Relaxed structures from a DFT study of W on Zn's site in ZnS (F-43m)

They can include metastable forms and reference structures, such as a clean host or a free molecule. Learned potentials proposed many of the starting structures, and made any amorphous part.

A periodic cell (S27WZn26, net moment 2 μB), relaxed in HSE06:
54
Lattice="-8.0852 0 8.0852 0 8.0852 8.0852 -8.0852 8.0852 0" pbc="T T T"
Zn -8.079 5.41 2.677
Zn -2.685 5.359 2.684
Zn -5.344 8.032 2.746
Zn -8.073 10.787 2.728
S -4.038 4.025 4.048
S -9.426 9.422 4.046
S -6.733 6.713 4.064
Zn -2.754 8.021 5.327
Zn -10.779 5.405 5.392
Zn -5.394 5.36 5.407
Zn -8.08 8.086 5.395
Zn -10.775 10.774 5.396
Zn -5.394 10.783 5.394
Zn -8.08 13.492 5.412
S -9.426 6.732 6.746
S -4.049 6.713 6.745
S -12.127 9.423 6.743
S -6.734 9.428 6.744
S -9.428 12.124 6.741
S -6.742 4.003 6.753
W -8.121 0.196 8.047
Zn -8.085 5.382 8.086
Zn -10.781 8.085 8.09
Zn -5.387 8.085 8.085
Zn -13.443 10.785 8.106
Zn -8.082 10.787 8.088
Zn -2.744 10.804 8.08
Zn -10.747 13.495 8.096
Zn -5.418 13.496 8.086
S -9.421 4.004 9.424
S -12.114 6.714 9.435
S -6.741 6.731 9.43
S -9.429 9.429 9.433
S -4.036 9.419 9.436
S -12.111 12.144 9.439
S -6.734 12.12 9.439
S -9.374 14.872 9.391
S -14.744 9.408 9.517
Zn -5.388 5.403 10.78
Zn -8.087 8.087 10.779
Zn -10.775 10.783 10.778
Zn -5.386 10.771 10.782
Zn -10.761 16.145 10.774
S -9.428 6.711 12.113
S -12.131 9.449 12.125
S -6.734 9.419 12.131
S -14.816 12.144 12.14
S -9.44 12.151 12.111
S -12.126 14.831 12.129
Zn -8.08 10.807 13.425
Zn -13.484 16.146 13.491
S -9.556 9.465 14.693
S -12.148 12.152 14.816
S -14.87 14.871 14.874

A periodic cell (S27WZn26, charge -2), relaxed in HSE06:
54
Lattice="-8.0852 0 8.0852 0 8.0852 8.0852 -8.0852 8.0852 0" pbc="T T T"
Zn -2.814 2.784 0.048
Zn -2.637 0.013 2.631
Zn -5.421 2.786 2.684
Zn -0.057 2.785 2.795
Zn -5.383 8.115 2.769
S -4.049 4.11 4.033
S -6.756 6.752 4.05
S -9.471 9.47 4.08
Zn -2.7 2.789 5.404
Zn -5.434 5.423 5.422
Zn -8.097 8.109 5.389
Zn -2.793 8.105 5.366
Zn -7.653 2.03 5.909
S -12.037 9.386 6.633
S -6.716 4.116 6.734
S -9.429 6.739 6.737
S -4.061 6.748 6.75
S -6.737 9.47 6.73
S -9.42 12.206 6.738
Zn -5.935 1.983 7.608
W -7.952 0.263 7.927
Zn -8.058 5.38 8.052
Zn -10.76 8.12 8.07
Zn -5.4 8.108 8.088
Zn -8.091 10.833 8.076
Zn -10.792 13.517 8.177
S -12.151 12.063 9.31
S -9.327 14.952 9.322
S -9.458 4.082 9.445
S -6.742 6.739 9.425
S -12.15 6.797 9.424
S -9.429 9.47 9.419
S -6.752 12.207 9.407
S -4.088 9.466 9.466
S -14.846 9.5 9.68
Zn -8.083 8.12 10.747
Zn -13.396 13.421 10.654
Zn -10.79 5.464 10.77
Zn -10.753 10.964 10.753
Zn -8.182 13.516 10.787
S -6.649 9.388 12.027
S -12.016 14.749 12.011
S -9.442 6.795 12.133
S -12.112 9.522 12.099
S -14.809 12.213 12.134
S -9.305 12.058 12.157
Zn -13.329 16.113 13.311
Zn -10.661 13.421 13.391
Zn -8.053 5.472 13.498
Zn -13.473 10.832 13.459
S -14.756 14.949 14.736
S -9.707 9.496 14.832
S -12.146 12.214 14.796
Zn -13.516 13.56 16.118

A periodic cell (S27WZn26, charge -2, net moment 4 μB), relaxed in HSE06 with forces of up to 0.13 eV/Å left:
54
Lattice="-8.0852 0 8.0852 0 8.0852 8.0852 -8.0852 8.0852 0" pbc="T T T"
Zn -2.775 2.776 0.018
Zn -5.411 2.755 2.686
Zn -0.032 2.777 2.76
Zn -5.366 8.095 2.764
S -4.048 4.092 4.035
S -6.761 6.751 4.043
S -9.461 9.469 4.051
Zn -2.783 8.094 5.349
Zn -2.7 2.758 5.396
Zn -5.406 5.45 5.395
Zn -8.092 8.12 5.378
Zn -7.689 2.169 5.891
S -12.073 9.398 6.65
S -6.723 4.182 6.729
S -9.435 6.761 6.728
S -6.734 9.47 6.724
S -9.431 12.179 6.732
S -4.053 6.752 6.751
Zn -5.919 2.143 7.651
W -7.925 0.317 7.91
Zn -8.08 5.426 8.071
Zn -13.491 5.455 8.068
Zn -10.766 8.132 8.068
Zn -5.391 8.12 8.081
Zn -8.089 10.825 8.075
Zn -10.797 13.502 8.169
S -12.167 12.054 9.318
S -9.352 14.903 9.345
S -9.447 4.079 9.434
S -12.127 6.788 9.426
S -6.736 6.761 9.428
S -9.434 9.47 9.423
S -6.744 12.178 9.419
S -4.06 9.467 9.451
S -14.811 9.478 9.707
Zn -2.633 8.092 10.709
Zn -13.406 13.424 10.668
Zn -10.783 5.444 10.767
Zn -8.082 8.132 10.753
Zn -10.772 10.942 10.768
Zn -8.179 13.498 10.789
S -12.037 14.753 12.031
S -9.441 6.788 12.113
S -6.663 9.397 12.063
S -12.119 9.503 12.105
S -14.809 12.206 12.128
S -9.318 12.045 12.171
Zn -10.678 13.421 13.399
Zn -13.374 16.103 13.36
Zn -8.084 5.454 13.474
Zn -13.467 10.834 13.452
S -14.752 14.824 14.736
S -9.724 9.472 14.8
S -12.143 12.204 14.797

A periodic cell (S27WZn26, charge -2, net moment 2 μB), relaxed in HSE06 with forces of up to 0.16 eV/Å left:
54
Lattice="-8.0852 0 8.0852 0 8.0852 8.0852 -8.0852 8.0852 0" pbc="T T T"
Zn -10.716 8.077 2.639
Zn -5.409 2.747 2.686
Zn -8.083 10.833 2.748
Zn -5.348 8.063 2.764
S -4.032 4.089 4.02
S -6.753 6.744 4.044
S -9.447 9.469 4.059
Zn -2.818 8.03 5.311
Zn -2.695 2.758 5.394
Zn -5.387 5.445 5.383
Zn -8.086 8.111 5.384
Zn -7.765 2.281 5.852
S -6.693 4.217 6.746
S -9.44 6.766 6.74
S -12.07 9.404 6.652
S -6.729 9.46 6.733
S -9.425 12.178 6.735
S -4.046 6.732 6.759
Zn -5.991 2.086 7.561
W -8.009 0.39 7.918
Zn -8.066 5.442 8.078
Zn -10.78 8.14 8.08
Zn -5.385 8.103 8.084
Zn -8.087 10.824 8.077
Zn -2.779 10.846 8.094
Zn -10.774 13.502 8.186
S -12.14 12.073 9.349
S -9.338 14.93 9.339
S -9.421 4.047 9.413
S -12.121 6.759 9.42
S -9.427 9.47 9.429
S -6.739 12.177 9.415
S -6.729 6.766 9.453
S -4.058 9.458 9.453
S -14.773 9.437 9.667
Zn -10.759 5.413 10.745
Zn -13.393 13.43 10.685
Zn -8.084 8.134 10.774
Zn -10.755 10.939 10.779
Zn -8.171 13.507 10.777
S -9.432 6.752 12.113
S -6.672 9.41 12.074
S -12.122 9.496 12.097
S -14.809 12.198 12.136
S -12.041 14.773 12.054
S -9.305 12.061 12.186
Zn -10.68 13.432 13.411
Zn -13.391 16.104 13.381
Zn -8.055 5.461 13.513
Zn -13.467 10.818 13.455
S -9.755 9.459 14.715
S -12.151 12.204 14.803
S -14.815 14.931 14.801
Zn -13.523 13.56 16.131

A periodic cell (S27WZn26, charge -2, net moment 4 μB), relaxed in HSE06 with forces of up to 0.13 eV/Å left:
54
Lattice="-8.0852 0 8.0852 0 8.0852 8.0852 -8.0852 8.0852 0" pbc="T T T"
Zn -2.759 2.751 0.019
Zn -2.627 0.013 2.631
Zn -5.414 2.745 2.685
Zn -0.018 2.745 2.736
Zn -5.343 8.073 2.756
S -4.035 4.082 4.025
S -6.75 6.743 4.035
S -9.452 9.467 4.061
Zn -2.794 8.056 5.31
Zn -2.698 2.752 5.402
Zn -5.387 5.447 5.383
Zn -8.08 8.113 5.378
Zn -7.766 2.268 5.842
S -6.71 4.211 6.736
S -4.035 6.738 6.75
S -9.437 6.767 6.73
S -12.087 9.4 6.66
S -6.728 9.464 6.731
S -9.426 12.179 6.733
Zn -5.973 2.126 7.596
W -8.008 0.416 7.943
Zn -8.076 5.444 8.083
Zn -10.777 8.134 8.079
Zn -5.38 8.107 8.078
Zn -8.086 10.825 8.077
Zn -10.783 13.497 8.178
S -12.149 12.072 9.339
S -9.434 4.069 9.426
S -12.128 6.762 9.416
S -6.721 6.761 9.445
S -9.43 9.472 9.428
S -6.74 12.181 9.419
S -9.351 14.901 9.359
S -4.061 9.46 9.454
S -14.756 9.475 9.704
Zn -13.394 13.425 10.692
Zn -10.766 5.426 10.751
Zn -8.081 8.128 10.764
Zn -10.765 10.94 10.778
Zn -8.169 13.494 10.79
S -12.037 14.78 12.048
S -9.428 6.759 12.112
S -6.674 9.403 12.077
S -12.124 9.5 12.099
S -14.819 12.191 12.123
S -9.309 12.053 12.188
Zn -10.688 13.427 13.411
Zn -13.398 16.104 13.38
Zn -8.064 5.444 13.485
Zn -13.466 10.831 13.453
S -9.761 9.481 14.726
S -12.139 12.195 14.81
S -14.786 14.845 14.764
Zn -13.504 13.539 16.133

A periodic cell (S27WZn26, charge -1, net moment 3 μB), relaxed in HSE06:
54
Lattice="-8.0852 0 8.0852 0 8.0852 8.0852 -8.0852 8.0852 0" pbc="T T T"
Zn -2.692 5.377 2.687
Zn -8.117 10.77 2.719
Zn -5.341 8.029 2.767
S -4.042 4.024 4.04
S -6.749 6.705 4.042
S -9.443 9.398 4.044
Zn -8.052 2.671 5.407
Zn -5.391 5.387 5.39
Zn -2.75 8.035 5.354
Zn -8.086 8.073 5.386
Zn -10.786 10.747 5.383
Zn -8.077 13.478 5.438
S -6.739 4.065 6.738
S -9.446 6.726 6.737
S -4.04 6.705 6.747
S -12.124 9.404 6.726
S -6.73 9.416 6.73
S -9.438 12.088 6.734
Zn -5.405 2.673 8.043
W -7.994 0.445 8.061
Zn -8.088 5.401 8.087
Zn -10.792 8.08 8.092
Zn -5.386 8.073 8.083
Zn -8.086 10.763 8.085
Zn -2.718 10.768 8.101
Zn -10.719 13.49 8.118
Zn -5.447 13.486 8.07
S -9.336 14.873 9.335
S -9.431 4.032 9.425
S -12.136 6.709 9.432
S -6.736 6.728 9.444
S -9.445 9.422 9.445
S -4.042 9.4 9.441
S -12.117 12.14 9.412
S -6.737 12.094 9.437
S -14.633 9.53 9.631
Zn -8.123 13.491 10.721
Zn -10.714 16.106 10.712
Zn -8.095 8.079 10.79
Zn -5.387 10.75 10.781
Zn -10.786 10.81 10.784
Zn -13.459 13.465 10.788
S -9.434 6.708 12.132
S -12.119 9.448 12.135
S -6.73 9.406 12.123
S -14.836 12.137 12.142
S -9.417 12.137 12.121
S -12.125 14.833 12.122
Zn -13.474 10.794 13.471
Zn -10.793 13.467 13.456
Zn -13.531 16.132 13.526
S -9.59 9.499 14.67
S -12.146 12.14 14.834
S -14.903 14.862 14.889

A periodic cell (S27WZn26, charge -1, net moment 5 μB), relaxed in HSE06 with forces of up to 0.14 eV/Å left:
54
Lattice="-8.0852 0 8.0852 0 8.0852 8.0852 -8.0852 8.0852 0" pbc="T T T"
Zn -2.687 5.366 2.686
Zn -8.09 10.756 2.689
Zn -5.326 8.02 2.763
S -4.045 4.024 4.047
S -9.437 9.42 4.049
S -6.743 6.705 4.055
Zn -2.754 8.026 5.334
Zn -5.401 5.37 5.403
Zn -8.084 8.081 5.386
Zn -10.776 10.772 5.399
S -6.742 4.033 6.744
S -9.433 6.73 6.742
S -4.051 6.706 6.745
S -12.125 9.419 6.734
S -6.738 9.425 6.739
S -9.435 12.126 6.74
W -8.041 0.383 8.065
Zn -8.087 5.386 8.086
Zn -10.788 8.084 8.087
Zn -5.386 8.081 8.082
Zn -13.503 10.742 8.079
Zn -8.087 10.786 8.084
Zn -2.688 10.757 8.085
Zn -10.744 13.503 8.119
S -9.428 4.026 9.43
S -12.118 6.705 9.43
S -6.742 6.731 9.432
S -9.433 9.425 9.432
S -4.047 9.42 9.437
S -12.12 12.132 9.415
S -6.74 12.125 9.434
S -9.397 14.864 9.401
S -14.644 9.48 9.627
Zn -8.117 13.502 10.746
Zn -8.091 8.083 10.786
Zn -10.783 10.803 10.78
Zn -5.399 10.772 10.774
Zn -13.468 13.463 10.78
Zn -10.753 16.149 10.752
S -9.429 6.705 12.12
S -6.734 9.42 12.123
S -12.124 9.453 12.132
S -14.833 12.136 12.135
S -9.417 12.13 12.121
S -12.124 14.817 12.122
Zn -8.08 10.746 13.499
Zn -13.477 10.8 13.474
Zn -16.145 13.494 13.506
Zn -10.784 13.464 13.465
Zn -13.497 16.151 13.494
S -9.608 9.476 14.657
S -12.134 12.134 14.833
S -14.837 14.84 14.837
Zn -13.508 13.494 16.145

A periodic cell (S27WZn26, charge +4), relaxed in DD-RSH-CAM with forces of up to 0.13 eV/Å left:
54
Lattice="-8.0852 0 8.0852 0 8.0852 8.0852 -8.0852 8.0852 0" pbc="T T T"
Zn -2.843 2.843 0.149
Zn -5.278 5.281 0.126
Zn -5.386 2.7 2.698
Zn -2.7 5.384 2.701
Zn -2.815 0.138 2.817
Zn -0.146 2.84 2.838
Zn -7.957 5.277 2.811
Zn -5.263 7.953 2.822
S -4.04 4.034 4.045
S -6.747 6.749 4.066
S -9.411 9.413 4.069
Zn -7.936 2.841 5.245
Zn -2.838 7.944 5.247
Zn -5.264 0.14 5.266
Zn -0.127 5.28 5.277
Zn -2.696 2.699 5.389
Zn -10.754 5.426 5.417
Zn -5.384 5.384 5.385
Zn -8.079 8.084 5.443
Zn -5.424 10.759 5.421
S -9.43 6.74 6.741
S -6.741 9.43 6.742
S -6.755 4.062 6.756
S -4.064 6.75 6.75
S -12.101 9.413 6.759
S -9.415 12.104 6.754
Zn -5.247 2.839 7.939
Zn -2.808 5.279 7.958
Zn -8.085 5.449 8.085
Zn -10.728 8.084 8.091
Zn -5.443 8.085 8.081
Zn -8.084 10.735 8.087
W -8.078 16.128 8.092
S -14.921 9.347 9.329
S -9.414 4.062 9.415
S -12.105 6.748 9.423
S -6.739 6.74 9.431
S -9.429 9.429 9.43
S -4.066 9.413 9.414
S -6.75 12.104 9.42
S -9.383 14.887 9.38
S -12.122 12.133 9.468
Zn -8.09 8.085 10.728
Zn -10.75 10.758 10.748
Zn -5.416 5.425 10.754
S -9.421 6.75 12.106
S -6.756 9.413 12.103
S -12.132 9.476 12.125
S -14.789 12.133 12.133
S -9.469 12.131 12.124
S -12.125 14.795 12.127
S -12.133 12.133 14.787
S -9.321 9.332 14.937
S -14.872 14.889 14.875

A periodic cell (S27WZn26, charge +3, net moment 1 μB), relaxed in DD-RSH-CAM:
54
Lattice="-8.0852 0 8.0852 0 8.0852 8.0852 -8.0852 8.0852 0" pbc="T T T"
Zn -2.771 2.78 0.11
Zn -5.3 5.305 0.1
Zn -5.39 2.702 2.703
Zn -2.697 5.39 2.706
Zn -2.776 0.099 2.784
Zn -0.103 2.803 2.804
Zn -7.997 5.311 2.78
Zn -5.304 7.997 2.784
S -4.041 4.038 4.044
S -6.751 6.75 4.054
S -9.411 9.419 4.061
Zn -5.309 0.099 5.302
Zn -7.98 2.805 5.279
Zn -0.09 5.311 5.304
Zn -2.784 7.993 5.298
Zn -2.693 2.701 5.383
Zn -10.765 5.417 5.417
Zn -5.387 5.39 5.379
Zn -8.08 8.088 5.433
Zn -5.404 10.765 5.421
S -6.755 4.062 6.741
S -9.432 6.741 6.74
S -4.062 6.748 6.739
S -12.109 9.421 6.742
S -6.736 9.432 6.743
S -9.416 12.111 6.743
Zn -5.315 2.779 7.978
Zn -2.783 5.306 7.985
Zn -8.085 5.436 8.085
Zn -10.747 8.089 8.085
Zn -5.424 8.09 8.085
Zn -8.084 10.748 8.085
W -8.08 16.133 8.091
S -14.865 9.379 9.341
S -9.413 4.063 9.43
S -12.107 6.748 9.433
S -6.737 6.741 9.431
S -9.433 9.432 9.428
S -4.06 9.421 9.43
S -12.136 12.122 9.444
S -6.751 12.111 9.429
S -9.439 14.862 9.36
Zn -8.089 8.089 10.736
Zn -10.766 10.765 10.748
Zn -5.406 5.417 10.753
S -9.417 6.751 12.116
S -6.757 9.419 12.111
S -12.127 9.463 12.128
S -14.787 12.13 12.135
S -9.469 12.13 12.121
S -12.127 14.801 12.129
S -12.117 12.12 14.811
S -9.383 9.368 14.925
S -14.819 14.859 14.897

A periodic cell (S27WZn26, charge +2, net moment 2 μB), relaxed in DD-RSH-CAM:
54
Lattice="-8.0852 0 8.0852 0 8.0852 8.0852 -8.0852 8.0852 0" pbc="T T T"
Zn -2.745 2.752 0.066
Zn -5.328 5.335 0.06
Zn -5.388 2.705 2.698
Zn -0.064 2.754 2.746
Zn -2.7 5.393 2.701
Zn -5.335 8.033 2.75
Zn -2.753 0.069 2.752
Zn -8.026 5.335 2.757
S -4.042 4.042 4.043
S -6.742 6.745 4.052
S -9.425 9.428 4.054
Zn -5.332 0.07 5.332
Zn -8.021 2.752 5.341
Zn -0.06 5.337 5.329
Zn -2.748 8.032 5.338
Zn -2.697 2.705 5.387
Zn -10.765 5.409 5.406
Zn -5.385 5.393 5.384
Zn -8.085 8.091 5.413
Zn -5.405 10.77 5.406
S -6.743 4.058 6.743
S -9.431 6.74 6.739
S -4.053 6.746 6.742
S -12.115 9.428 6.745
S -6.739 9.432 6.74
S -9.425 12.12 6.745
Zn -5.339 2.754 8.019
Zn -2.756 5.337 8.023
Zn -8.085 5.421 8.085
Zn -10.757 8.091 8.085
Zn -5.414 8.091 8.085
Zn -8.085 10.763 8.085
W -8.08 16.134 8.09
S -9.427 4.058 9.428
S -12.117 6.745 9.429
S -6.738 6.74 9.432
S -14.852 9.407 9.401
S -9.43 9.432 9.431
S -4.055 9.428 9.427
S -12.13 12.123 9.448
S -6.744 12.12 9.427
S -9.427 14.831 9.425
Zn -5.406 5.409 10.764
Zn -8.086 8.091 10.756
Zn -10.765 10.77 10.765
S -9.427 6.746 12.119
S -6.744 9.428 12.117
S -12.126 9.453 12.129
S -14.806 12.123 12.125
S -9.449 12.122 12.133
S -12.127 14.808 12.128
S -12.122 12.121 14.808
S -14.827 14.831 14.83
S -9.396 9.4 14.862

A periodic cell (S27WZn26, charge +1, net moment 1 μB), relaxed in DD-RSH-CAM with forces of up to 0.13 eV/Å left:
54
Lattice="-8.0852 0 8.0852 0 8.0852 8.0852 -8.0852 8.0852 0" pbc="T T T"
Zn -2.715 2.721 0.031
Zn -5.349 5.356 0.03
Zn -2.717 0.029 2.722
Zn -5.39 2.699 2.698
Zn -0.029 2.726 2.725
Zn -8.06 5.368 2.725
Zn -2.696 5.394 2.701
Zn -5.364 8.068 2.723
S -4.041 4.04 4.044
S -6.742 6.744 4.042
S -9.426 9.426 4.047
Zn -5.368 0.028 5.363
Zn -8.056 2.726 5.36
Zn -2.696 2.699 5.389
Zn -10.771 5.404 5.399
Zn -5.39 5.393 5.384
Zn -0.024 5.369 5.362
Zn -8.084 8.091 5.403
Zn -2.721 8.066 5.363
Zn -5.398 10.777 5.403
S -6.742 4.049 6.737
S -9.431 6.74 6.74
S -4.047 6.743 6.734
S -12.126 9.427 6.738
S -6.737 9.432 6.742
S -9.427 12.126 6.738
Zn -5.37 2.722 8.057
Zn -8.085 5.407 8.085
Zn -2.732 5.361 8.056
Zn -10.773 8.091 8.084
Zn -5.397 8.091 8.086
Zn -8.085 10.778 8.085
W -8.083 16.149 8.085
S -9.427 4.049 9.435
S -12.122 6.744 9.437
S -6.737 6.74 9.431
S -14.84 9.425 9.407
S -9.431 9.432 9.429
S -4.045 9.428 9.435
S -12.134 12.124 9.439
S -6.742 12.125 9.434
S -9.434 14.82 9.409
Zn -5.399 5.404 10.771
Zn -8.087 8.091 10.767
Zn -10.773 10.778 10.765
S -9.427 6.744 12.129
S -12.126 9.449 12.128
S -6.743 9.426 12.125
S -14.811 12.126 12.129
S -9.445 12.124 12.127
S -12.127 14.818 12.128
S -12.117 12.121 14.815
S -9.414 9.425 14.85
S -14.816 14.817 14.851

A periodic cell (S27WZn26), relaxed in DD-RSH-CAM:
54
Lattice="-8.0852 0 8.0852 0 8.0852 8.0852 -8.0852 8.0852 0" pbc="T T T"
Zn -5.381 5.383 0.002
Zn -5.388 2.693 2.696
Zn -8.083 5.382 2.704
Zn -2.694 5.39 2.696
Zn -5.373 8.084 2.711
S -4.042 4.039 4.044
S -6.735 6.736 4.044
S -9.431 9.43 4.039
Zn -8.085 2.707 5.38
Zn -2.695 2.694 5.389
Zn -10.779 5.403 5.392
Zn -5.39 5.391 5.392
Zn 0 5.384 5.383
Zn -8.086 8.09 5.388
Zn -2.711 8.085 5.373
Zn -5.398 10.786 5.397
S -6.737 4.04 6.739
S -9.43 6.739 6.741
S -4.041 6.737 6.738
S -12.13 9.43 6.738
S -6.738 9.43 6.74
S -9.433 12.125 6.737
W -8.083 0.004 8.082
Zn -10.79 2.708 8.085
Zn -5.382 2.704 8.087
Zn -8.085 5.392 8.085
Zn -2.7 5.385 8.086
Zn -10.783 8.091 8.084
Zn -5.387 8.09 8.087
Zn -8.085 10.787 8.085
S -9.431 4.041 9.433
S -12.125 6.735 9.435
S -6.739 6.739 9.432
S -14.82 9.427 9.439
S -9.43 9.429 9.432
S -4.037 9.429 9.433
S -12.129 12.129 9.436
S -6.735 12.124 9.435
S -9.418 14.822 9.422
Zn -8.084 2.707 10.79
Zn -5.392 5.402 10.778
Zn -8.084 8.09 10.784
Zn -10.774 10.786 10.772
Zn -10.781 16.164 10.782
S -9.433 6.736 12.128
S -6.736 9.43 12.132
S -12.127 9.455 12.128
S -14.817 12.13 12.128
S -9.44 12.129 12.13
S -12.128 14.828 12.129
Zn -13.475 16.164 13.476
S -9.439 9.432 14.818
S -12.127 12.13 14.817
S -14.833 14.819 14.836

A periodic cell (S27WZn26, charge -1, net moment 1 μB), relaxed in DD-RSH-CAM:
54
Lattice="-8.0852 0 8.0852 0 8.0852 8.0852 -8.0852 8.0852 0" pbc="T T T"
Zn -5.386 8.079 2.703
S -4.039 4.031 4.046
S -9.431 9.426 4.041
S -6.729 6.722 4.054
Zn -10.783 5.399 5.389
Zn -5.394 5.375 5.406
Zn -2.721 8.042 5.36
Zn -8.08 8.086 5.381
Zn -10.776 10.77 5.396
S -6.731 4.014 6.749
S -9.425 6.735 6.746
S -4.041 6.714 6.749
S -12.133 9.426 6.74
S -6.734 9.43 6.743
S -9.433 12.125 6.737
Zn -8.083 5.372 8.087
Zn -10.792 8.087 8.09
Zn -5.376 8.087 8.086
Zn -13.471 10.757 8.133
Zn -8.081 10.799 8.088
Zn -2.724 10.796 8.075
Zn -10.737 13.501 8.123
S -9.421 4.014 9.438
S -12.121 6.723 9.44
S -6.738 6.733 9.431
S -9.428 9.43 9.434
S -4.026 9.417 9.442
S -12.117 12.136 9.436
S -6.726 12.12 9.444
S -9.363 14.862 9.388
S -14.805 9.394 9.457
Zn -10.769 5.375 10.773
Zn -8.083 8.087 10.791
Zn -16.126 10.76 10.789
Zn -10.779 10.787 10.787
Zn -5.384 10.763 10.782
Zn -13.467 13.481 10.787
Zn -8.095 13.506 10.753
Zn -10.739 16.12 10.759
S -9.422 6.713 12.123
S -12.13 9.442 12.125
S -6.726 9.418 12.138
S -14.816 12.137 12.138
S -9.436 12.151 12.114
S -12.126 14.837 12.13
Zn -8.089 10.796 13.442
Zn -13.467 10.787 13.476
Zn -16.136 13.5 13.513
Zn -13.5 16.12 13.515
S -9.544 9.498 14.705
S -12.143 12.153 14.822
S -14.876 14.864 14.887
W -8.165 8.233 16.093
Zn -13.509 13.51 16.157

A periodic cell (S27WZn26, charge -1, net moment 5 μB), relaxed in DD-RSH-CAM with forces of up to 0.19 eV/Å left:
54
Lattice="-8.0852 0 8.0852 0 8.0852 8.0852 -8.0852 8.0852 0" pbc="T T T"
Zn -8.089 10.75 2.683
Zn -5.325 8.018 2.759
S -4.038 4.027 4.046
S -9.438 9.418 4.048
S -6.742 6.704 4.054
Zn -2.767 8.018 5.317
Zn -5.405 5.363 5.404
Zn -8.08 8.084 5.386
Zn -10.772 10.771 5.397
S -6.743 4.027 6.749
S -9.434 6.731 6.736
S -4.056 6.702 6.741
S -12.123 9.419 6.732
S -6.732 9.431 6.736
S -9.431 12.126 6.739
W -8.088 0.385 8.095
Zn -8.084 5.391 8.086
Zn -10.785 8.084 8.089
Zn -5.382 8.085 8.084
Zn -2.672 10.741 8.091
Zn -13.486 10.75 8.082
Zn -8.082 10.788 8.088
Zn -10.753 13.493 8.109
S -9.421 4.028 9.427
S -12.116 6.704 9.428
S -6.733 6.731 9.437
S -9.434 9.431 9.437
S -4.046 9.421 9.444
S -12.124 12.136 9.412
S -6.735 12.132 9.434
S -9.411 14.84 9.409
S -14.633 9.484 9.622
Zn -10.767 5.363 10.764
Zn -8.087 8.085 10.787
Zn -10.784 10.806 10.782
Zn -5.393 10.778 10.775
Zn -13.465 13.464 10.791
Zn -8.114 13.493 10.755
Zn -10.751 16.15 10.752
S -9.429 6.702 12.114
S -6.725 9.421 12.122
S -12.131 9.454 12.125
S -14.842 12.136 12.132
S -9.416 12.13 12.128
S -12.128 14.831 12.129
Zn -8.078 10.745 13.493
Zn -13.472 10.807 13.472
Zn -16.145 13.495 13.503
Zn -10.79 13.463 13.466
Zn -13.504 16.15 13.504
S -9.626 9.482 14.624
S -12.127 12.13 14.842
S -14.851 14.846 14.848
Zn -13.502 13.495 16.139

A periodic cell (S27WZn26, charge -4, net moment 2 μB), relaxed in DD-RSH-CAM with forces of up to 0.11 eV/Å left:
54
Lattice="-8.0852 0 8.0852 0 8.0852 8.0852 -8.0852 8.0852 0" pbc="T T T"
Zn -0.554 1.966 1.98
Zn -5.426 2.78 2.674
Zn -8.047 5.439 2.711
S -4.073 4.108 4.028
S -6.719 6.835 4.003
S -9.557 9.419 4.078
Zn -7.842 2.947 5.173
Zn -2.715 2.78 5.392
Zn -5.407 5.5 5.366
Zn -8.129 8.121 5.361
Zn -13.571 8.066 5.505
Zn -2.204 7.883 5.885
S -6.653 4.132 6.746
S -9.452 6.72 6.714
S -12.119 9.462 6.717
S -6.803 9.464 6.728
S -9.427 12.179 6.707
S -4.225 6.791 6.757
Zn -2.105 6.126 7.631
Zn -8.159 5.326 8.104
Zn -5.559 8.05 8.104
Zn -10.798 8.084 8.072
W -0.46 8.209 8.058
Zn -8.143 10.821 8.07
Zn -13.387 10.875 8.161
Zn -2.409 9.902 8.375
S -14.654 9.339 9.28
S -9.552 4.052 9.373
S -12.142 6.732 9.414
S -9.46 9.449 9.436
S -12.03 12.237 9.403
S -6.766 12.178 9.401
S -6.824 6.669 9.48
S -4.284 9.299 9.58
S -9.504 14.831 9.73
Zn -10.74 5.417 10.741
Zn -8.125 8.091 10.796
Zn -13.368 8.224 10.799
Zn -10.893 10.806 10.807
Zn -13.541 13.301 10.792
Zn -10.989 16.079 10.967
S -14.905 11.913 12.017
S -9.388 6.693 12.125
S -6.684 9.433 12.076
S -9.445 12.203 12.073
S -11.986 9.364 12.245
S -12.282 14.686 12.278
Zn -13.421 10.809 13.407
Zn -16.015 13.388 13.378
Zn -10.849 13.33 13.587
S -9.224 9.83 14.475
S -12.113 11.968 14.949
S -14.966 14.858 14.886
Zn -13.469 13.489 16.042

A periodic cell (S27WZn26, net moment 2 μB), relaxed in DD-RSH-CAM:
54
Lattice="-8.0852 0 8.0852 0 8.0852 8.0852 -8.0852 8.0852 0" pbc="T T T"
Zn -8.078 5.413 2.672
Zn -2.681 5.353 2.682
Zn -5.339 8.024 2.749
Zn -8.067 10.785 2.728
S -4.038 4.026 4.048
S -9.426 9.423 4.045
S -6.734 6.71 4.068
Zn -2.759 8.015 5.322
Zn -10.779 5.404 5.393
Zn -5.397 5.354 5.411
Zn -8.08 8.085 5.395
Zn -10.776 10.772 5.396
Zn -5.395 10.784 5.394
Zn -8.081 13.495 5.418
S -9.426 6.733 6.746
S -4.052 6.711 6.745
S -12.128 9.424 6.744
S -6.734 9.428 6.744
S -9.429 12.123 6.741
S -6.746 3.998 6.756
W -8.121 0.214 8.049
Zn -8.084 5.381 8.086
Zn -10.78 8.085 8.091
Zn -5.387 8.084 8.086
Zn -13.443 10.783 8.11
Zn -8.082 10.786 8.088
Zn -2.743 10.803 8.075
Zn -10.744 13.497 8.094
Zn -5.422 13.499 8.088
S -9.417 3.998 9.421
S -12.11 6.711 9.434
S -6.741 6.732 9.429
S -9.429 9.429 9.433
S -4.034 9.42 9.435
S -12.108 12.148 9.438
S -6.732 12.119 9.44
S -9.37 14.878 9.386
S -14.734 9.407 9.525
Zn -5.388 5.402 10.78
Zn -8.086 8.086 10.78
Zn -10.775 10.783 10.777
Zn -5.384 10.769 10.783
Zn -10.76 16.147 10.774
S -9.427 6.709 12.11
S -6.734 9.42 12.132
S -12.132 9.451 12.123
S -14.817 12.148 12.143
S -9.439 12.156 12.107
S -12.126 14.832 12.129
Zn -8.087 10.805 13.426
Zn -13.484 16.147 13.493
S -9.565 9.462 14.685
S -12.152 12.157 14.816
S -14.875 14.878 14.878
